Within MACE-MPA-0 (machine-learned potential), Cd5Ag [P4/mmm, tetragonal] is found to have a cell volume per atom of 21 Å³/atom. LiY2RuO6 [P2_1/c, monoclinic] was studied in r2SCAN meta-GGA (remark: not the ground state), where its cell volume per atom equals 11 Å³/atom. Within r2SCAN meta-GGA, TaB [Cmcm] (+0.75% uniaxial strain along [001]) is found to have a minimum optical phonon frequency ω_min at the Γ point (imaginary modes negative) of 169.5 cm^-1. Within PET-OMAD-S (machine-learned potential), Pd4Au [Immm, orthorhombic] (+1% equibiaxial strain in (010)) is found to have a minimum optical phonon frequency ω_min at the Γ point (imaginary modes negative) of 68.68 cm^-1. Ga4Te3Se [P3m1, trigonal] (under 6 GPa pressure) was studied in DFT-LDA (remark: without LO-TO splitting), where its highest Γ-point phonon frequency equals 325 cm^-1. Within DFT (PBEsol), 2H-BaNiO3 [P6_3/mmc, hexagonal] (-3% axial strain along [0001] at fixed cross-section) (remark: without LO-TO splitting) is found to have a highest Γ-point phonon frequency of 674 cm^-1. TiRh2NiB [P4/mmm, tetragonal] was studied in DFT (PBEsol), where its E_form equals -0.4 eV per atom. Within DFT (PBEsol), CoNi2Al3 [P-3m1] is found to have a mean density of states in a window of roughly ±0.2 eV centred on EF of 0.650 states/eV per atom, an intraband plasma frequency ωp (isotropic average) of 5.620 eV, a basal-plane Drude plasma energy ħω_p of 5.559 eV, a bare c-axis plasma frequency ωp,c of 5.741 eV, a (ρλ)_avg over directions of 7.927 10⁻¹⁶ Ω m² and an in-plane ρλ product of 8.093 10⁻¹⁶ Ω m². Within PBEsol+SOC, ZrIn2Si [I4/mmm, tetragonal] is found to have a mean density of states in a window of roughly ±0.2 eV centred on EF of 0.565 states/eV per atom and an average Fermi velocity of 5.095 10⁵ m/s. Within r2SCAN+rVV10, MnNi2O6 [P-31m] is found to have a magnetization M of 0.3 μB per atom. Within DFT (PBEsol), Nb2AuC [R-3m] is found to have a minimum optical phonon frequency ω_min at the Γ point (imaginary modes negative) of 77.68 cm^-1. Ga2S2Te [I4_1md, tetragonal] (+1.5% biaxial (110) strain at constant perpendicular cell length) was studied in HSE06 hybrid DFT, where its theoretical direct gap Eg,dir equals 3.063 eV. Within HSE06 hybrid DFT, CdZn3S3Te [P3m1, trigonal] (under 0.5 GPa pressure) is found to have a theoretical Eg of 1.1 eV. beta-AuSe (+1.5% axial strain in the [001] direction) was studied in optB88-vdW, where its minimum optical phonon frequency ω_min at the Γ point (imaginary modes negative) equals 56.20 cm^-1. SrCo2Al9 [P6/mmm, hexagonal] was studied in TPSS, where its mean density of states in a window of roughly ±0.4 eV centred on EF equals 0.212 states/eV per atom. CGe3Si6 [Imm2, orthorhombic] was studied in DFT (PBEsol), where its bulk modulus B0 equals 95 GPa. scheelite CaWO4 (+1% axial strain in the [001] direction) was studied in MACE-MPA-0 (machine-learned potential), where its strain energy Es equals 0.367 meV/atom and its uniaxial stress σ (positive in tension) equals 0.863 GPa. Within optB88-vdW, litharge (PbO) (+1.5% equibiaxial strain in (110)) is found to have a minimum optical phonon frequency ω_min at the Γ point (imaginary modes negative) of 79.18 cm^-1. Within r2SCAN meta-GGA, Ba4CdTe5 [I4/mmm, tetragonal] is found to have an electron band mass of 0.32 m_e. Within HISS, VMnAl2 [F-43m, cubic] (-2% axial strain in the [110] direction) is found to have a cell volume per atom of 13 Å³/atom. Within PBEsol+DMFT, Y3Ru2Au [P4/mmm, tetragonal] is found to have a long-time d-shell moment in the paramagnet (maximum over sites) of 0.074 μB, a maximum equal-time d-shell moment of 1.452 μB and a m*/m_band of 1.080. Hf2SnPtSe8 [P2/m] (-2.4% uniaxial strain along [100]) was studied in rVV10 (remark: without LO-TO splitting), where its highest Γ-point phonon frequency equals 223 cm^-1. HfTiZnIn [P4mm] was studied in PET-OMat-S (machine-learned potential), where its bulk modulus B0 equals 98 GPa. LuScIn2N4 [P2/m, monoclinic] was studied in PET-OMAD-S (machine-learned potential) (remark: without LO-TO splitting), where its highest Γ-point phonon frequency equals 581 cm^-1. ZrCu2Zn [Fm-3m, cubic] was studied in SOGGA, where its cell volume per atom equals 14 Å³/atom. Experiment gives ZrCu2Zn (Fm-3m) a volume of 14.75 Å³/atom (diffraction). Within r2SCAN-L, SrLaPdIn [F-43m, cubic] is found to have a mean density of states in a window of roughly ±0.2 eV centred on EF of 0.844 states/eV per atom and an average Fermi velocity of 3.861 10⁵ m/s. LaRh2Zn3 [P6/mmm] was studied in DFT (PBEsol), where its elastic stiffness constant C33 equals 222.0 GPa, its elastic stiffness constant C44 equals 55.98 GPa, its VRH Poisson's ratio equals 0.357, its longitudinal acoustic velocity (polycrystalline average) equals 4.459 km s⁻¹, its aggregate shear-wave velocity VS equals 2.100 km s⁻¹ and its θD from elastic constants equals 273.6 K. MgZn2SSe2 [Cmc2_1, orthorhombic] was studied in PET-MAD-S 1.6 (machine-learned potential), where its minimum optical phonon frequency ω_min at the Γ point (imaginary modes negative) equals 60.70 cm^-1. Within r2SCAN meta-GGA, Sn7C [P-43m, cubic] (under +3% shear between [001] and [110]) is found to have a mean nearest-neighbour (NN) spacing of 2.502 Å, a minimum first-shell distance around Sn of 2.305 Å and a distance from Sn to its farthest first-shell neighbor of 2.842 Å. Pt4Se3S [I-42m] was studied in DFT (PBEsol), where its E_form equals -0.3 eV per atom. KAgZnSeS [P-1, triclinic] was studied in r2SCAN+D3(BJ), where its mean clamped-ion dielectric constant equals 4.787 and its orientationally averaged refractive index in the long-wavelength limit equals 2.188. Pd6In3Hf2Ga [Cmmm, orthorhombic] was studied in HSE12s, where its cell volume per atom equals 17 Å³/atom.